Calculated properties

r²SCAN gives YScO3 (Pnma) a calculated band gap of 5.05 eV. Experimentally, YScO3 (amorphous) has a band gap of 6.0 eV (film).
rVV10 gives iron (#225) a calculated band gap of 0.00 eV. Measurements on Fe (Im-3m) find a band gap of 0 eV (a metal, no gap).
evGW0@r2SCAN predicts that Sr2CuO2I (#166) (biaxial ε_∥ = -0.8%, (0001) plane) has a calculated band gap of 4.12 eV.
GW (G₀W₀@r2SCAN) gives C2H18ZnN2O12S2 (#2) (pressurized to 1 GPa) a calculated band gap of 8.54 eV.
ωB97X gives C8H18N2S4 (C2/m) a calculated band gap of 7.48 eV.
HSE predicts that MnCoGe (#194) has a calculated band gap of 0.00 eV.
HSE predicts that Nb2NiAl3 (P63/mmc) (-1.2% biaxial strain in the (10-10) plane) has a calculated band gap of 0.00 eV.
r²SCAN gives LaW2SiGeC (#99) a calculated band gap of 0.00 eV.
r2SCAN+rVV10 gives PdZrMoSe6 (#156) a calculated band gap of 0.00 eV.
HSE06+D3 predicts that HgP2 (#194) (biaxial ε_∥ = +2%, (0001) plane) has a calculated band gap of 0.54 eV.
HSE predicts that NbWCu2Al4 (#21) (ordered P-4m2 structure) has a calculated band gap of 0.00 eV.
LDA gives InAlNSb (P21/m) a calculated band gap of 0.00 eV.
GW (G₀W₀@r2SCAN) gives SrBi2O6 (#162) (+1% uniaxial strain parallel to [11-20]) a calculated band gap of 2.86 eV. Measurements on unstrained SrBi2O6 (P-31m) find an optical gap of 2.0 eV (diffuse reflectance).
GGA-PBEsol gives MnCo2Pt5Ni2 (#10) a calculated band gap of 0.00 eV.
MN15 gives xenon (#229) a calculated band gap of 7.84 eV. In the lab, Xe (solid) shows a band gap of 9.28 eV (Wannier exciton series limit, exciton absorption spectra).
HSEsol predicts that TiPt2S2Se4 (#156) (in the unit cell of HfPt2S2Se4) has a calculated band gap of 0.46 eV.
vdW-DF2 gives HfTaGe (P4/nmm) a calculated band gap of 0.00 eV.
HSEsol predicts that In4GaB2P7 (#44) (in the unit cell of In4GaB2As7) has a calculated band gap of 0.94 eV.
GW (G₀W₀@r2SCAN) gives CdHgZn4Se6 (P3m1) a calculated band gap of 1.15 eV.
HISS predicts that ordered ZrTaSi0.25Ge0.75 (#6) (in the unit cell of Zr4Mo4SiGe3) has a calculated band gap of 0.00 eV.
LDA+U gives Pb2Cu2ZnO2S2 (#139) a calculated band gap of 0.88 eV.
HSE predicts that magnesium phosphide (#12) (biaxial ε_∥ = -0.8%, (001) plane) has a calculated band gap of 2.04 eV. Experiment gives unstrained Mg3P2 (Ia-3) a band gap of 1.6 eV (approximate value).
HSE06+D3(BJ) predicts that C12H32N2S9 (#5) has a calculated band gap of 3.17 eV.
GGA-PBEsol gives RbYS2 (#166) (sheared by +1.2% between the [11-20] and [0001] axes) a calculated band gap of 2.15 eV. When RbYS2 (R-3m) is measured, the band gap is 4.04 eV (doped, band edge in photoluminescence excitation).
r²SCAN gives copper aluminate (#227) (-1% uniaxial strain parallel to [111]) a calculated band gap of 0.00 eV.
GGA-PBEsol predicts that ordered Na2Li2Hf0.5Ti0.5O4 (#2) has a calculated band gap of 2.85 eV.
LDA gives C2H2N2S2 (#61) (pressurized to 1.5 GPa) a calculated band gap of 2.55 eV.
HSEsol gives V10NbW (#10) a calculated band gap of 0.00 eV.
N12-SX gives In3Ga3P2As4 (P3m1) a calculated band gap of 0.93 eV.
HISS gives C8H6N2O2S4 (P-1) (at 1.5 GPa) a calculated band gap of 1.92 eV.
GGA-PBEsol gives AlGaS2Te (#78) a calculated band gap of 2.22 eV.
r²SCAN predicts that ZrTaSe4 (#164) has a calculated band gap of 0.00 eV.